[HSE] Rb₂SiCl₆ in No. 225: calculated electronic band gap = 4.75 eV
[GGA-PBEsol] Zn₂Cd₄SeS₃Te₂ in No. 5, -1.5% (001) biaxial strain (remark: without LO-TO splitting): ω_max(Γ) = 290 cm⁻¹
[GGA-PBEsol] Ga₂In₃P₄Sb in No. 160 (remark: without LO-TO splitting): ω_max(Γ) = 351 cm⁻¹
[r2SCAN+SOC] In₄AlP₄Bi in No. 44: density of electronic states g(E) within roughly 0.2 eV on either side of the Fermi level = 0.014 states/eV per atom
[HSE] Bi₃Y₃La₃Te₂Se in No. 8, under 2 GPa: calculated electronic band gap = 0.00 eV
[r²SCAN] BiYO₄ in No. 15: calculated electronic band gap = 1.23 eV
[HISS+SOC] ordered Pt₃In₀.₅Al₀.₅ in No. 123: calculated electronic band gap = 0.00 eV
[r2SCAN+rVV10] GeSb₂Te₄ (GST124) in No. 160, -2% (0001) biaxial strain: strain energy per atom = 6.843 meV/atom, mean in-plane stress (negative in compression) = -1.786 GPa
[r²SCAN] PbHfO₃ (lead hafnate) in No. 160, -2.25% (0001) biaxial strain: V/N = 13.9 Å³/atom [experiment: unstrained PbHfO3 (Pbam): volume = 14.12 Å³/atom (diffraction)]
[EAM (force field)] Co4Pd5 in I4/mmm: lowest optical phonon frequency at Γ (imaginary shown as negative) = 118.0 cm⁻¹
[GGA-PBEsol] CaAgSbO4 in I-4, on the lattice of CaAgAsO4: lowest optical phonon frequency at Γ (imaginary shown as negative) = 41.98 cm⁻¹
[HISS] NbTaSiC₃ in No. 156: bulk modulus K = 227 GPa
[LDA] AgInSe₂ (silver indium selenide) in No. 156 (remark: doubtful: it includes the strain energy of another functional's geometry): formation energy = -0.25 eV atom⁻¹ [experiment: AgInSe2 (I-42d): formation enthalpy = -241.8 kJ/mol, or -0.6265 eV/atom]
[HSE12s] SiP (silicon phosphide) in No. 166: calculated electronic band gap = 0.97 eV [experiment: SiP (Cmc21): band gap = 1.71 eV]
[MACE-MPA-0 (machine-learned potential)] spinel MgV2O4 in Fd-3m, +1% biaxial strain in the (001) plane (remark: not the ground state; without LO-TO splitting): ω_max(Γ) = 567 cm⁻¹
[HSE] Al₂Cu₂Pd₂TiZr in No. 115: calculated electronic band gap = 0.00 eV
[PET-OMat-S+D3(BJ) (machine-learned potential)] In₄TeSeS₂ in No. 8: V/N = 29.7 Å³/atom
[HISS] NiZnScMg in No. 216: V/N = 16.2 Å³/atom
[GGA-PBEsol] ZnPdPtSc in No. 119: electrical resistivity at 300 K = 8.9 micro-ohm cm
[r2SCAN+SOC] Cd₂Pt₄Y₃Ca in No. 5 (remark: doubtful: it includes the strain energy of another functional's geometry): formation energy = -1.00 eV atom⁻¹
[r²SCAN] PbSr₂S₄ in No. 11: density = 4.320 g/cm^3, average nearest-neighbor distance = 2.622 Å, a-axis length = 7.111 Å, unit cell dimension b = 7.013 Å, c-axis length = 8.250 Å, β angle of the conventional unit cell = 107.4 deg
[LDA (VWN)] CdPtW in No. 129: density of electronic states g(E) within roughly 0.2 eV on either side of the Fermi level = 0.445 states/eV per atom
[r²SCAN] NbTaGa₂O₈ in No. 3: mean distance between the gallium site and the 6 closest atoms = 1.989 Å
[r²SCAN] Ag₃Au₂ in No. 166, keeping the Ni₂Ag₃ lattice: average nearest-neighbor distance = 2.726 Å, mean distance between the gold site and the 12 closest atoms = 2.753 Å